- ZrMgN2(11-20) slab [R-3m], thickness t = 8.0 Å: DFT-HSE06 calculated min. direct gap 1.830 eV
- wurtzite AgBr(11-20) slab, thickness t = 8.7 Å: DFT (LDA) calculated min. direct gap 1.547 eV [measured: bulk AgBr (phase not stated): smallest direct gap 4.44 eV (4.2 K, exciton peak plus binding energy, optical absorption)]
- SnPbSeTe [R3m]: HSE06@PBE calculated min. direct gap 0.164 eV
- AgCl, (001) slab, thickness ≈ 11 Å, Na substituted for the outermost Ag: HSE06@PBE calculated min. direct gap 4.749 eV
- GeBi2Te4 [R-3m], freestanding sheet, 1-layer: DFT-PBEsol calculated min. direct gap 1.144 eV [measured: bulk GeBi2Te4 (R-3m): band gap 0.2 eV]
- δ-GaSe, freestanding sheet, 3-layer: PBE0@PBE calculated min. direct gap 2.611 eV [measured: GaSe (P63mc): band gap 3.5 eV (film, 1 layer, 77 K, scanning tunnelling spectroscopy)]
- BiSb [R3m], (11-20) surface, 13.3 Å film: DFT-r2SCAN calculated min. direct gap 0.452 eV
- HfO2 [Pbca], (001) surface, 10.1 Å film: HSE06@PBE calculated min. direct gap 5.184 eV [measured: bulk HfO2 (monoclinic, P21/c): smallest direct gap 5.61 eV (powder, 300 K, diffuse reflectance)]
- chalcopyrite GaCuSe2(110) slab, thickness t = 7.9 Å: DFT-HSE06 calculated min. direct gap 2.139 eV [measured: bulk GaCuSe2 (chalcopyrite, I-42d): band gap 1.73 eV (low temperature)]
- Al2PAs [R3m], (11-20) surface, 9.9 Å film: PBE+D3 calculated min. direct gap 1.262 eV
- SnZrSSe3 [Cm], freestanding sheet, 1-layer: DFT-r2SCAN calculated min. direct gap 1.315 eV
- α-AlRbF4(100) slab [P4/mbm], thickness t = 10.4 Å: DFT (LDA) calculated min. direct gap 5.645 eV
- Ge2NBr [Pmn21]: rVV10 calculated min. direct gap 1.099 eV
- TlCl(001) slab [Fm-3m], thickness t = 9.8 Å: PBE0@PBE calculated min. direct gap 4.510 eV [measured: bulk TlCl (Pm-3m): smallest direct gap 3.42 eV]
- ordered GaTe0.5Se0.5 [P-3m1], freestanding sheet, 2-layer: HSE06@PBE calculated min. direct gap 1.747 eV [measured: GaTe0.5Se0.5 (alloy, monoclinic, C2/m): band gap 1.8 eV (nanostructure, photoluminescence)]
- monoclinic SnCu2S3: DFT-HSE06 calculated min. direct gap 0.584 eV
- NaCl-type SrO: DFT-HSE06 calculated min. direct gap 4.914 eV [measured: smallest direct gap 5.79 eV (NaCl structure, 2 K, at X)]
- Bi5SbTe9 [Cm]: PBE0@PBE calculated min. direct gap 1.205 eV
- MgZnTe2 [P3m1], (11-20) surface, 8.9 Å film: PBE0@PBE calculated min. direct gap 3.630 eV
- ordered ZnSe0.5Te0.5(11-20) slab [P3m1], thickness t = 4.2 Å: PBEsol+D3(BJ) calculated min. direct gap 2.719 eV [measured: bulk ZnSe0.5Te0.5 (alloy, F-43m): band gap 2.12 eV]
- BiNaS2(11-20) slab [R-3m], thickness t = 4.0 Å: PBE+D3(BJ) calculated min. direct gap 2.588 eV [measured: BiNaS2 (alloy, Fm-3m): band gap 1.4 eV (nanostructure, optical absorption)]
- beta-ThCl4: HSEsol calculated min. direct gap 5.362 eV
- BiSbSe2I2 [Pmc21], freestanding sheet, 2-layer: DFT-PBE calculated min. direct gap 1.441 eV
- In3PAsSb, (100) film, about 9 Å thick ({100} on the underlying tetragonal axes): HSE06@PBE calculated min. direct gap 1.056 eV